Calculated properties

Compound, Symmetry, Theory, Volume [Å³ per atom], expt.
Pd2CuGa, No. 225, r2SCAN meta-GGA, 14, -
Cs2LiCoCl6, No. 164, r²SCAN+rVV10, 25, -
KBiF6, Fm-3m, DFT (PBE), 26, KBiF6 (P-4c2): volume 17.33 Å³/atom (diffraction)
RbAg4Br5, No. 82, r2SCAN meta-GGA, 34, -